Relaxed structures from a DFT study of Se on O's site in WO3 (P21/c)

They can include metastable forms and reference structures, such as a clean host or a free molecule. Learned potentials proposed many of the starting structures, and made any amorphous part.

A periodic cell (O47SeW16), relaxed in r2SCAN with forces of up to 0.32 eV/Å left:
64
Lattice="0 -10.3897 0 10.5708 0 0.0118 5.0934 -5.1948 7.7434" pbc="T T T"
O 3.957 -6.828 0.034
O 4.053 -1.666 0.044
O 9.248 -1.615 0.04
O 9.331 -6.862 0.115
O 7.639 -5.284 1.502
O 2.453 -10.635 1.609
W 1.273 -9.23 1.61
W 6.524 -9.178 1.649
W 1.242 -3.962 1.634
W 6.437 -3.857 1.636
O 7.716 -10.563 1.702
O 5.01 -10.16 1.704
O 10.297 -10.144 1.672
O 2.397 -5.409 1.69
O 4.988 -4.925 1.663
O 10.26 -4.87 1.677
O 2.982 -8.121 2.12
O 5.567 -7.509 2.112
O 10.791 -2.317 2.145
W 9.217 -11.776 2.201
O 8.074 -7.983 2.188
W 3.953 -6.616 2.163
W 8.967 -6.438 2.223
O 2.83 -2.811 2.197
O 8.085 -2.793 2.179
W 3.893 -11.754 2.252
O 5.508 -2.297 2.266
Se 11.168 -7.225 2.817
O 6.484 -9.415 3.808
O 6.516 -4.263 3.806
O 11.787 -4.172 3.801
O 9.188 -11.371 3.914
O 3.821 -11.328 3.948
O 11.877 -9.622 3.898
O 3.891 -6.228 3.881
O 8.853 -5.979 3.909
O 4.92 -13.215 5.541
O 7.611 -12.839 5.526
W 6.443 -9.026 5.523
O 10.198 -8.023 5.487
O 12.911 -7.676 5.548
O 7.6 -7.629 5.544
W 6.456 -3.843 5.512
W 11.733 -3.821 5.521
O 10.201 -13.208 5.559
O 12.898 -12.824 5.598
W 11.741 -9.063 5.558
O 4.912 -8.034 5.564
O 7.935 -10.249 6.023
O 5.325 -5.412 6.027
O 10.6 -5.413 5.962
O 13.201 -5.072 6.005
W 9.119 -11.627 6.066
W 14.423 -11.638 6.148
O 5.349 -10.612 6.059
O 10.619 -10.602 6.113
W 9.112 -6.448 6.088
W 14.4 -6.442 6.065
O 13.223 -10.264 6.197
O 7.902 -5.059 6.153
O 11.679 -14.023 7.668
O 6.36 -13.924 7.675
O 6.44 -8.772 7.664
O 11.587 -8.628 7.682

A periodic cell (O47SeW16, charge +2), relaxed in r2SCAN with forces of up to 0.31 eV/Å left:
64
Lattice="0 -10.3897 0 10.5708 0 0.0118 5.0934 -5.1948 7.7434" pbc="T T T"
O 9.414 -6.778 0.129
O 3.943 -6.728 0.082
O 4.094 -1.644 0.054
O 9.278 -1.541 0.061
O 2.403 -10.735 1.584
W 1.331 -9.272 1.646
O 7.552 -5.35 1.573
O 7.682 -10.615 1.722
W 6.517 -9.209 1.672
O 4.888 -4.902 1.704
O 10.136 -4.771 1.699
W 1.125 -3.871 1.685
W 6.378 -3.859 1.667
O 4.995 -10.166 1.75
O 10.298 -10.074 1.778
O 1.949 -5.801 1.839
O 3.066 -8.206 2.086
O 8.178 -8.02 2.097
O 5.627 -7.499 2.147
W 8.933 -6.404 2.147
O 2.868 -2.94 2.128
O 8.105 -2.824 2.13
O 10.813 -2.278 2.077
W 3.877 -11.816 2.216
W 9.157 -11.75 2.187
W 4.021 -6.674 2.162
O 5.518 -2.297 2.268
Se 11.437 -6.926 2.8
O 11.886 -9.491 3.838
O 6.529 -9.347 3.791
O 6.522 -4.225 3.804
O 11.764 -4.107 3.801
O 3.765 -11.409 3.909
O 9.183 -11.431 3.908
O 3.882 -6.271 3.87
O 8.909 -6.139 3.879
W 6.459 -9.007 5.518
W 11.752 -9.039 5.543
O 10.222 -8.009 5.462
W 6.467 -3.824 5.518
W 11.734 -3.802 5.544
O 4.924 -13.21 5.562
O 10.194 -13.208 5.627
O 7.613 -12.821 5.567
O 4.93 -8.024 5.612
O 12.917 -7.666 5.611
O 7.606 -7.618 5.617
O 12.894 -12.81 5.654
O 10.627 -5.416 5.945
O 5.359 -10.611 5.972
O 7.956 -10.236 5.983
O 5.352 -5.398 6.016
O 13.22 -5.051 5.984
W 9.126 -11.607 6.084
W 14.441 -11.624 6.134
O 10.635 -10.6 6.058
W 9.133 -6.432 6.091
W 14.421 -6.411 6.076
O 7.943 -5.045 6.113
O 13.234 -10.254 6.157
O 11.669 -14.057 7.696
O 6.39 -13.932 7.731
O 6.471 -8.895 7.706
O 11.559 -8.7 7.704

A periodic cell (O47SeW16, charge +4), relaxed in r2SCAN with forces of up to 0.28 eV/Å left:
64
Lattice="0 -10.3897 0 10.5708 0 0.0118 5.0934 -5.1948 7.7434" pbc="T T T"
O 6.651 -8.833 0.01
O 1.35 -3.67 0.017
O 1.028 -8.687 0.103
O 3.999 -6.776 0.101
O 4.071 -1.614 0.11
O 9.289 -1.582 0.117
Se 0.617 -6.98 0.557
O 2.329 -10.769 1.563
O 7.589 -5.47 1.615
W 6.664 -8.948 1.75
W 6.434 -3.935 1.717
O 7.623 -10.645 1.799
O 5.027 -10.144 1.782
O 2.396 -5.431 1.84
O 4.987 -4.974 1.823
O 10.325 -5.019 1.832
W 1.353 -3.724 1.766
O 10.25 -10.18 1.886
W 1.293 -9.423 1.93
W 4.113 -11.66 2.088
O 2.709 -8.066 2.117
O 8.266 -8.031 2.108
O 5.482 -7.576 2.137
O 8.092 -2.938 2.129
O 2.897 -2.813 2.147
W 9.023 -11.771 2.221
W 3.795 -6.563 2.226
W 9.066 -6.298 2.212
O 10.743 -2.385 2.153
O 5.549 -2.336 2.316
O 6.58 -9.326 3.846
O 11.792 -9.339 3.834
O 6.588 -4.26 3.823
O 3.731 -11.298 3.853
O 9.049 -6.139 3.943
O 11.848 -4.149 3.867
O 9.09 -11.526 3.951
O 3.856 -6.347 3.958
O 4.891 -13.199 5.457
W 6.377 -3.806 5.507
W 6.627 -9.119 5.589
O 10.129 -7.984 5.558
W 11.888 -3.966 5.608
O 10.218 -13.264 5.692
O 7.554 -12.825 5.696
O 12.871 -12.782 5.689
W 11.616 -8.939 5.654
O 4.927 -8.074 5.701
O 7.576 -7.56 5.671
O 12.823 -7.616 5.69
W 14.313 -11.508 5.769
O 5.316 -10.618 5.905
O 10.625 -10.603 6.011
O 7.968 -10.249 6.018
O 10.6 -5.413 6.018
O 13.256 -5.071 6.019
W 9.233 -11.8 6.099
O 13.207 -10.178 6.141
W 14.548 -6.586 6.125
W 9.04 -6.336 6.128
O 5.356 -5.405 6.054
O 7.906 -4.97 6.234
O 14.595 -12.052 7.741
O 11.527 -8.78 7.732

A periodic cell (O47SeW16, charge +1, atomic moments summing to 0.7 μB), relaxed in r2SCAN with forces of up to 0.42 eV/Å left:
64
Lattice="0 -10.3897 0 10.5708 0 0.0118 5.0934 -5.1948 7.7434" pbc="T T T"
O 3.97 -6.811 0.039
O 4.074 -1.678 0.045
O 9.359 -6.849 0.131
O 9.258 -1.596 0.052
O 7.612 -5.278 1.477
O 2.442 -10.682 1.57
W 1.307 -9.275 1.609
W 1.24 -3.973 1.643
W 6.416 -3.827 1.635
O 7.707 -10.575 1.713
O 4.992 -10.168 1.706
O 10.303 -10.128 1.712
W 6.514 -9.2 1.654
O 2.385 -5.427 1.701
O 4.981 -4.914 1.671
O 10.252 -4.898 1.689
O 2.958 -8.115 2.104
O 5.563 -7.518 2.114
O 10.788 -2.336 2.132
W 9.214 -11.784 2.199
O 8.09 -7.978 2.171
W 3.963 -6.612 2.164
W 8.898 -6.392 2.178
O 2.833 -2.826 2.181
O 8.083 -2.805 2.168
W 3.9 -11.769 2.252
O 5.513 -2.292 2.289
Se 11.19 -7.165 2.874
O 6.486 -9.401 3.802
O 6.52 -4.259 3.802
O 11.788 -4.164 3.802
O 9.188 -11.386 3.91
O 3.798 -11.338 3.941
O 11.888 -9.585 3.87
O 3.897 -6.233 3.881
O 8.842 -6.029 3.887
O 10.214 -8.011 5.444
O 4.928 -13.205 5.541
O 7.618 -12.842 5.53
W 11.753 -9.063 5.549
W 6.444 -9.022 5.519
W 6.46 -3.837 5.506
W 11.733 -3.817 5.525
O 10.206 -13.203 5.57
O 12.903 -12.824 5.616
O 4.918 -8.026 5.576
O 12.919 -7.684 5.559
O 7.606 -7.634 5.562
O 5.339 -10.609 6.043
O 7.929 -10.255 6.018
O 5.331 -5.398 6.038
O 10.598 -5.414 5.954
O 13.201 -5.077 6.003
W 9.122 -11.622 6.069
O 10.618 -10.588 6.095
W 9.112 -6.445 6.094
W 14.412 -6.43 6.074
O 7.91 -5.061 6.146
W 14.426 -11.641 6.152
O 13.218 -10.266 6.197
O 11.676 -14.039 7.678
O 6.371 -13.904 7.705
O 6.433 -8.796 7.674
O 11.565 -8.619 7.679

A periodic cell (O47SeW16, charge +3, atomic moments summing to 1 μB), relaxed in r2SCAN with forces of up to 0.31 eV/Å left:
64
Lattice="0 -10.3897 0 10.5708 0 0.0118 5.0934 -5.1948 7.7434" pbc="T T T"
O 9.5 -6.877 0.012
O 1.337 -3.678 0.004
O 1.051 -8.736 0.069
O 4.012 -6.787 0.095
O 4.026 -1.587 0.085
O 9.315 -1.578 0.11
Se 0.629 -7.05 0.55
O 2.3 -10.736 1.628
O 7.582 -5.455 1.63
W 6.678 -8.991 1.744
O 7.643 -10.643 1.779
O 5.027 -10.135 1.783
O 2.404 -5.428 1.817
O 4.98 -4.981 1.831
O 10.335 -5.039 1.824
W 6.401 -3.892 1.771
W 1.366 -3.772 1.754
O 10.22 -10.14 1.901
W 11.827 -9.368 2.025
W 4.033 -11.611 2.051
O 2.716 -8.051 2.111
O 8.258 -8.028 2.11
O 5.483 -7.587 2.148
O 8.09 -2.924 2.115
O 2.876 -2.816 2.127
W 9.072 -11.79 2.216
W 3.837 -6.574 2.22
W 9.038 -6.291 2.201
O 10.744 -2.389 2.154
O 5.505 -2.331 2.234
O 6.586 -9.347 3.843
O 6.561 -4.204 3.826
O 9.09 -11.536 3.948
O 3.756 -11.328 3.87
O 11.79 -9.31 3.876
O 9.054 -6.145 3.943
O 11.854 -4.163 3.866
O 3.851 -6.345 3.954
O 4.879 -13.218 5.486
W 6.389 -3.8 5.539
W 6.647 -9.123 5.587
O 10.105 -7.993 5.579
W 11.913 -3.966 5.607
O 10.203 -13.283 5.681
O 7.538 -12.794 5.701
O 12.855 -12.775 5.685
O 4.909 -8.094 5.684
O 12.815 -7.587 5.722
O 7.55 -7.547 5.655
W 14.337 -11.513 5.762
W 11.624 -8.922 5.761
O 5.333 -10.623 5.921
O 10.632 -10.623 6.011
O 7.991 -10.228 6.016
O 5.376 -5.431 6.028
O 10.617 -5.416 6.022
O 13.284 -5.049 6.019
W 9.251 -11.815 6.09
O 13.22 -10.173 6.108
W 14.567 -6.6 6.112
W 9.058 -6.34 6.092
O 7.919 -4.956 6.183
O 11.742 -14.03 7.75
O 11.523 -8.783 7.735

A periodic cell (O47SeW16, charge +6), relaxed in r2SCAN with forces of up to 0.21 eV/Å left:
64
Lattice="0 -10.3897 0 10.5708 0 0.0118 5.0934 -5.1948 7.7434" pbc="T T T"
O 1.3 -3.541 0.033
O 3.769 -6.763 0.137
O 6.635 -3.451 0.069
O 9.175 -1.502 0.079
O 4.048 -1.701 0.175
O 2.382 -10.566 1.613
W 1.468 -9.065 1.595
W 9.259 -6.658 1.571
O 5.003 -10.169 1.684
W 6.36 -8.981 1.707
O 7.705 -5.387 1.682
O 4.975 -4.955 1.661
O 10.227 -4.965 1.718
W 6.516 -4.057 1.804
W 11.641 -3.788 1.757
O 7.688 -10.509 1.865
O 10.252 -9.948 1.932
O 2.348 -5.331 1.873
W 8.986 -1.386 1.886
W 3.968 -11.827 2.149
O 5.386 -7.493 2.115
O 10.699 -2.255 2.149
O 8.078 -7.892 2.168
O 10.729 -7.511 2.219
W 3.753 -6.395 2.205
O 2.762 -2.748 2.243
O 2.773 -8.012 2.328
O 8.053 -2.815 2.288
O 5.457 -2.397 2.327
Se 9.813 -9.471 3.601
O 6.522 -4.307 3.792
O 3.817 -11.188 3.88
O 9.351 -11.124 3.893
O 6.452 -9.237 3.854
O 11.66 -4.088 3.859
O 11.521 -9.5 4.007
O 3.899 -6.116 3.959
O 4.996 -13.162 5.405
O 7.638 -12.744 5.411
O 12.88 -12.722 5.52
O 7.648 -7.474 5.528
W 6.715 -3.87 5.506
W 11.686 -14.068 5.567
W 6.468 -8.865 5.562
O 10.194 -7.971 5.611
O 12.892 -7.561 5.594
O 10.16 -13.087 5.671
W 4.039 -11.695 5.656
O 4.922 -7.892 5.695
W 11.946 -9.009 5.946
O 8.049 -5.003 5.928
O 5.331 -10.532 6.006
O 7.907 -10.137 6.031
W 14.448 -6.237 5.963
O 13.215 -4.947 6.031
O 13.249 -10.179 6.101
O 10.597 -5.368 6.052
O 5.354 -5.267 6.097
W 9.093 -11.521 6.197
W 9.264 -6.539 6.212
O 10.558 -10.496 6.292
O 6.484 -13.877 7.643
O 14.385 -12.19 7.604
O 11.678 -13.949 7.727

A periodic cell (O47SeW16, charge +5, atomic moments summing to 1 μB), relaxed in r2SCAN with forces of up to 0.22 eV/Å left:
64
Lattice="0 -10.3897 0 10.5708 0 0.0118 5.0934 -5.1948 7.7434" pbc="T T T"
O 6.605 -8.879 0.046
O 4.135 -6.821 0.097
O 9.293 -1.631 0.102
O 4.227 -1.529 0.065
O 0.956 -8.632 0.209
O 0.871 -4.24 0.15
O 2.403 -10.712 1.369
O 7.642 -5.342 1.593
W 6.379 -3.866 1.673
O 7.72 -10.604 1.808
W 1.318 -9.378 1.754
O 2.587 -5.424 1.771
O 5.051 -5.029 1.843
W 4.097 -11.609 1.865
O 10.365 -10.37 1.895
O 5.073 -10.104 1.88
W 6.726 -9.083 1.906
O 8.435 -8.061 1.995
O 10.724 -5.79 2.007
O 2.811 -2.794 2.037
O 2.813 -8.11 2.116
O 7.994 -2.862 2.111
W 9.177 -11.882 2.245
O 5.622 -7.568 2.193
W 3.928 -6.67 2.244
W 8.953 -6.352 2.195
W 1.482 -3.941 2.202
O 10.651 -2.692 2.173
O 5.446 -2.334 2.316
O 11.67 -9.113 3.738
O 3.623 -11.309 3.784
O 6.758 -9.233 3.896
O 6.538 -4.162 3.888
O 9.083 -11.583 3.956
O 3.887 -6.387 3.968
O 8.837 -6.151 3.965
O 11.977 -4.183 3.959
O 4.8 -13.176 5.523
W 11.569 -8.872 5.527
O 10.03 -7.959 5.519
O 10.232 -13.263 5.629
W 14.122 -11.524 5.582
W 6.308 -3.753 5.567
W 6.624 -9.105 5.657
O 4.909 -8.147 5.701
O 12.771 -7.534 5.684
O 7.522 -12.796 5.788
O 12.795 -12.717 5.754
O 5.394 -10.75 5.906
O 10.601 -10.566 5.925
O 13.162 -10.081 5.958
O 7.478 -7.55 5.974
W 8.976 -6.312 5.981
O 10.613 -5.417 5.951
W 11.832 -4.017 5.982
W 9.262 -11.804 6.101
O 7.953 -10.234 6.122
W 14.545 -6.629 6.118
O 5.338 -5.427 6.063
O 13.284 -5.03 6.08
O 7.892 -4.947 6.233
O 14.585 -11.57 7.731
Se 5.723 -11.165 7.726
O 11.445 -8.747 7.699

A periodic cell (O47SeW16), relaxed in r2SCAN with forces of up to 0.27 eV/Å left:
64
Lattice="0 -10.3897 0 10.5708 0 0.0118 5.0934 -5.1948 7.7434" pbc="T T T"
O 9.159 -1.653 0.025
O 4.055 -1.639 0.037
O 3.788 -6.895 0.061
O 9.394 -6.912 0.089
O 6.639 -3.446 0.088
O 2.493 -10.536 1.427
O 10.321 -10.213 1.474
W 1.256 -9.219 1.488
O 5.038 -5.039 1.644
W 1.231 -3.934 1.647
O 7.719 -10.539 1.688
O 5.06 -10.2 1.66
W 6.524 -9.129 1.651
O 7.747 -5.388 1.664
O 2.436 -5.333 1.718
O 10.342 -5.024 1.696
W 6.536 -4.069 1.782
O 5.422 -7.579 2.118
O 2.748 -2.734 2.15
O 10.711 -2.375 2.112
W 3.968 -11.778 2.188
W 9.15 -11.769 2.201
O 2.727 -8.012 2.244
O 8.062 -7.969 2.187
W 3.845 -6.611 2.201
W 9.284 -6.628 2.22
O 10.768 -7.666 2.255
O 8.05 -2.785 2.313
O 5.446 -2.42 2.277
O 6.485 -9.368 3.798
O 6.494 -4.333 3.817
O 11.779 -4.138 3.819
O 3.835 -11.294 3.882
O 9.204 -11.286 3.896
Se 11.806 -10.221 3.946
O 3.899 -6.159 3.905
O 9.176 -6.16 3.916
O 7.619 -12.802 5.423
O 4.921 -13.19 5.472
W 6.454 -8.981 5.513
O 12.871 -7.579 5.516
W 6.452 -3.761 5.513
W 11.754 -3.76 5.535
O 10.232 -13.113 5.576
O 12.918 -12.756 5.588
O 4.91 -7.982 5.561
O 10.202 -7.966 5.604
O 7.602 -7.584 5.554
W 11.738 -8.921 5.842
O 5.37 -10.586 6.018
O 7.921 -10.211 6.012
O 10.616 -5.324 6.033
O 13.221 -5.002 6.016
W 9.123 -11.579 6.135
W 14.429 -11.578 6.147
W 9.131 -6.372 6.082
W 14.426 -6.383 6.08
O 5.332 -5.359 6.127
O 7.92 -5.014 6.099
O 10.554 -10.545 6.419
O 13.297 -10.204 6.359
O 6.424 -13.766 7.579
O 11.706 -13.937 7.682
O 6.4 -8.776 7.672

A periodic cell (O47SeW16, charge +2), relaxed in r2SCAN with forces of up to 0.24 eV/Å left:
64
Lattice="0 -10.3897 0 10.5708 0 0.0118 5.0934 -5.1948 7.7434" pbc="T T T"
O 9.294 -6.889 0.04
O 4.007 -1.701 0.01
O 3.702 -6.961 0.124
O 6.663 -3.418 0.113
O 9.096 -1.668 0.057
O 10.397 -10.215 1.288
O 2.548 -10.481 1.456
W 1.276 -9.206 1.469
O 5.115 -10.254 1.585
W 6.465 -9.064 1.645
O 10.396 -5.075 1.627
W 1.208 -3.907 1.633
O 7.799 -5.304 1.69
O 5.086 -5.073 1.664
O 7.786 -10.476 1.802
O 2.482 -5.331 1.806
W 6.52 -4.078 1.9
W 9.138 -11.719 2.009
O 10.724 -2.386 2.024
O 5.37 -7.6 2.081
W 3.957 -11.783 2.181
O 8.01 -7.913 2.213
O 10.735 -7.715 2.223
W 9.28 -6.632 2.216
O 2.744 -2.728 2.183
W 3.76 -6.607 2.264
O 5.445 -2.429 2.282
O 2.679 -8.025 2.401
O 8.069 -2.684 2.407
O 9.711 -10.972 3.731
O 6.396 -9.385 3.786
O 6.486 -4.353 3.84
O 11.699 -4.171 3.808
O 3.825 -11.254 3.853
Se 11.488 -10.492 3.902
O 9.214 -6.158 3.905
O 3.953 -6.181 3.963
O 4.969 -13.145 5.448
O 7.684 -12.837 5.353
O 12.958 -12.858 5.512
W 6.506 -9.062 5.501
O 7.633 -7.65 5.484
O 12.883 -7.701 5.523
W 11.782 -3.845 5.523
W 6.479 -3.737 5.549
O 10.255 -13.086 5.628
O 4.946 -7.972 5.647
O 10.208 -8.036 5.557
O 7.903 -10.325 5.891
O 5.297 -10.56 6.05
W 11.693 -8.917 6.022
O 13.164 -5.111 5.96
W 14.397 -11.61 6.096
W 9.093 -6.399 6.069
W 14.477 -6.441 6.054
O 10.563 -5.337 6.06
O 7.875 -5.068 6.095
W 9.153 -11.67 6.232
O 13.169 -10.266 6.156
O 5.275 -5.32 6.179
O 10.485 -10.536 6.558
O 6.497 -13.734 7.561
O 11.764 -13.955 7.677
O 6.499 -8.822 7.661

A periodic cell (O47SeW16, charge +4), relaxed in r2SCAN with forces of up to 0.26 eV/Å left:
64
Lattice="0 -10.3897 0 10.5708 0 0.0118 5.0934 -5.1948 7.7434" pbc="T T T"
O 3.925 -6.869 0.032
O 4.081 -1.638 0.04
O 9.419 -6.891 0.056
O 6.62 -3.365 0.06
O 9.277 -1.591 0.05
W 1.309 -9.108 1.523
O 2.431 -10.512 1.56
W 6.611 -9.208 1.633
O 7.716 -5.306 1.583
W 1.33 -4.012 1.632
O 7.792 -10.576 1.713
O 5.066 -10.219 1.703
O 2.536 -5.369 1.694
O 10.43 -5.139 1.709
O 5.065 -5.004 1.682
O 10.407 -10.156 1.779
W 6.418 -3.897 1.941
O 8.069 -7.933 2.091
O 5.447 -7.621 2.1
O 2.79 -2.734 2.119
O 10.779 -2.444 2.081
W 3.88 -11.679 2.195
W 3.938 -6.645 2.214
W 9.048 -6.395 2.163
W 9.25 -1.465 2.186
O 2.711 -8.024 2.279
O 8.081 -2.821 2.257
O 5.462 -2.376 2.288
O 10.745 -7.745 2.656
O 6.542 -9.363 3.794
O 6.549 -4.37 3.803
O 11.83 -4.178 3.801
O 9.283 -11.442 3.906
O 3.788 -11.315 3.895
Se 10.18 -8.951 3.92
O 3.966 -6.209 3.902
O 9.025 -6.1 3.888
O 4.947 -13.25 5.442
O 10.255 -7.984 5.437
O 7.629 -12.853 5.458
W 6.481 -9.011 5.507
O 12.925 -7.656 5.522
W 6.525 -3.842 5.542
W 11.764 -3.822 5.513
O 10.234 -13.198 5.58
O 12.926 -12.802 5.601
O 4.953 -8.007 5.575
O 7.666 -7.621 5.579
O 5.334 -10.617 5.975
O 7.935 -10.291 5.97
O 10.629 -5.402 5.981
O 13.256 -5.064 5.982
W 14.527 -11.765 6.078
W 9.171 -11.628 6.088
O 10.631 -10.53 6.149
O 13.253 -10.247 6.107
W 11.948 -9.026 6.086
W 9.117 -6.38 6.097
W 14.478 -6.399 6.079
O 5.402 -5.384 6.109
O 7.948 -4.988 6.172
O 6.343 -13.788 7.606
O 11.722 -14.059 7.663
O 6.442 -8.864 7.661

A periodic cell (O47SeW16, charge +1, atomic moments summing to 0.7 μB), relaxed in r2SCAN with forces of up to 0.28 eV/Å left:
64
Lattice="0 -10.3897 0 10.5708 0 0.0118 5.0934 -5.1948 7.7434" pbc="T T T"
O 3.777 -6.896 0.048
O 4.084 -1.659 0.013
O 9.154 -1.633 0.029
O 9.4 -6.901 0.062
O 6.637 -3.422 0.143
O 2.485 -10.554 1.398
O 10.336 -10.213 1.483
W 1.27 -9.242 1.489
O 5.062 -10.218 1.648
W 6.461 -9.06 1.646
W 1.172 -3.869 1.645
O 7.711 -10.543 1.736
O 7.75 -5.395 1.653
O 5.053 -5.043 1.677
O 10.349 -5.046 1.696
O 2.431 -5.351 1.752
W 6.547 -4.115 1.908
O 8.065 -7.976 2.148
O 5.406 -7.575 2.06
O 2.762 -2.753 2.114
O 10.704 -2.375 2.057
W 3.982 -11.799 2.168
W 9.074 -11.72 2.187
W 9.304 -6.654 2.215
W 3.754 -6.576 2.198
O 2.728 -8.047 2.256
O 10.774 -7.69 2.268
O 5.451 -2.425 2.321
O 8.062 -2.792 2.355
O 3.782 -11.275 3.847
O 6.475 -9.343 3.786
O 6.519 -4.358 3.845
O 11.776 -4.127 3.804
O 9.283 -11.257 3.881
Se 11.812 -10.267 3.944
O 3.908 -6.193 3.908
O 9.157 -6.189 3.908
O 4.926 -13.175 5.425
O 7.623 -12.799 5.412
W 6.49 -9.022 5.51
W 11.787 -3.812 5.528
W 6.441 -14.118 5.565
O 10.244 -13.124 5.598
O 12.925 -12.776 5.588
O 4.927 -7.98 5.591
O 10.208 -8.028 5.561
O 7.61 -7.591 5.56
O 12.873 -7.612 5.564
O 5.346 -10.59 5.977
O 7.925 -10.239 5.963
W 11.711 -8.858 6.031
O 10.618 -5.358 5.985
O 13.228 -5.031 5.967
W 9.163 -11.619 6.127
W 14.403 -11.58 6.128
W 9.1 -6.362 6.066
W 14.48 -6.414 6.079
O 7.941 -5 6.127
O 5.347 -5.346 6.151
O 13.269 -10.2 6.321
O 10.556 -10.537 6.433
O 6.419 -13.755 7.569
O 11.711 -13.977 7.665
O 6.404 -8.814 7.66

A periodic cell (O47SeW16, charge +3, atomic moments summing to 0.7 μB), relaxed in r2SCAN with forces of up to 0.37 eV/Å left:
64
Lattice="0 -10.3897 0 10.5708 0 0.0118 5.0934 -5.1948 7.7434" pbc="T T T"
O 9.286 -6.873 0.033
O 3.97 -1.671 0.021
O 3.708 -6.956 0.111
O 6.673 -3.402 0.081
O 9.127 -1.641 0.064
O 10.413 -10.165 1.4
W 1.285 -9.12 1.434
O 2.508 -10.443 1.577
O 5.109 -10.252 1.605
O 5.066 -5.062 1.616
O 10.374 -5.057 1.634
W 1.201 -3.904 1.639
W 6.458 -9.06 1.66
O 7.772 -5.321 1.674
O 2.47 -5.331 1.804
O 7.795 -10.489 1.861
W 6.504 -4.08 1.866
W 9.126 -1.353 1.976
O 5.382 -7.587 2.074
O 10.731 -2.37 2.051
W 3.954 -11.786 2.184
O 8.03 -7.923 2.206
O 10.762 -7.69 2.244
W 9.269 -6.618 2.214
O 2.744 -2.731 2.181
W 3.769 -6.583 2.256
O 5.448 -2.436 2.26
O 2.684 -8.002 2.402
O 8.073 -2.718 2.351
O 9.678 -11.05 3.816
O 6.397 -9.379 3.798
O 6.467 -4.379 3.798
O 11.699 -4.185 3.813
O 3.841 -11.298 3.869
O 9.194 -6.158 3.9
Se 11.431 -10.706 4.011
O 3.973 -6.166 3.954
O 7.676 -12.844 5.31
O 4.974 -13.16 5.452
O 12.938 -12.874 5.523
W 6.509 -9.067 5.512
O 10.207 -8.049 5.542
O 7.629 -7.651 5.495
O 12.886 -7.685 5.506
W 11.776 -3.877 5.53
W 6.487 -3.762 5.49
O 10.237 -13.136 5.654
O 4.936 -7.976 5.651
O 7.883 -10.338 5.919
W 11.711 -8.903 6.013
W 14.501 -6.434 6.036
O 13.185 -5.117 5.96
W 14.403 -11.633 6.079
O 5.273 -10.554 6.056
O 13.133 -10.289 6.065
W 9.089 -6.411 6.07
O 10.582 -5.381 6.059
O 7.895 -5.049 6.061
W 9.136 -11.697 6.21
O 5.308 -5.325 6.164
O 10.505 -10.567 6.481
O 6.512 -13.74 7.531
O 11.773 -13.998 7.69
O 6.48 -8.814 7.668

A periodic cell (O47SeW16, charge +6), relaxed in r2SCAN with forces of up to 0.37 eV/Å left:
64
Lattice="0 -10.3897 0 10.5708 0 0.0118 5.0934 -5.1948 7.7434" pbc="T T T"
O 9.403 -6.817 0.021
O 9.222 -1.688 0.048
O 4.049 -1.539 0.041
O 3.771 -6.98 0.069
O 6.519 -3.316 0.066
W 1.16 -9.079 1.509
O 2.388 -10.402 1.599
W 6.549 -9.281 1.65
O 7.621 -5.327 1.577
W 1.246 -4.064 1.643
O 7.724 -10.655 1.744
O 10.285 -10.123 1.665
O 5.036 -4.989 1.661
O 5.034 -10.285 1.806
O 2.351 -5.537 1.783
O 10.273 -5.008 1.761
O 7.998 -7.974 2.024
W 6.568 -3.759 1.978
O 2.713 -2.757 2.038
O 5.32 -7.707 2.076
W 8.971 -6.46 2.144
O 10.729 -2.411 2.103
W 3.773 -11.698 2.186
W 9.316 -11.717 2.246
W 4.087 -6.416 2.161
O 10.721 -7.548 2.32
O 8.066 -2.8 2.285
O 5.366 -2.435 2.31
O 2.418 -8.123 2.832
O 6.614 -9.352 3.814
O 6.503 -4.389 3.827
O 11.847 -4.136 3.827
O 3.658 -11.384 3.896
Se 11.874 -7.215 3.898
O 3.994 -6.183 3.904
O 8.951 -6.165 3.87
O 9.306 -11.417 3.956
O 10.898 -8.532 4.601
O 4.852 -13.279 5.396
O 7.521 -12.836 5.461
W 6.653 -9.128 5.535
O 12.92 -7.657 5.468
O 5.063 -8.004 5.636
O 7.828 -7.671 5.61
W 6.328 -3.91 5.56
W 11.897 -3.935 5.569
O 10.217 -13.255 5.682
O 12.855 -12.794 5.696
O 10.664 -5.62 5.795
O 5.348 -10.648 5.88
W 14.494 -11.717 6.047
O 7.99 -10.307 5.991
O 13.297 -5.09 5.952
W 9.027 -11.935 6.087
O 13.291 -10.188 6.131
W 14.508 -6.608 6.087
W 8.983 -6.252 6.106
O 10.593 -10.579 6.243
W 11.773 -9.268 6.184
O 5.409 -5.415 6.153
O 7.977 -4.82 6.248
O 6.295 -13.737 7.601
O 11.631 -14.222 7.66
O 6.427 -8.965 7.667
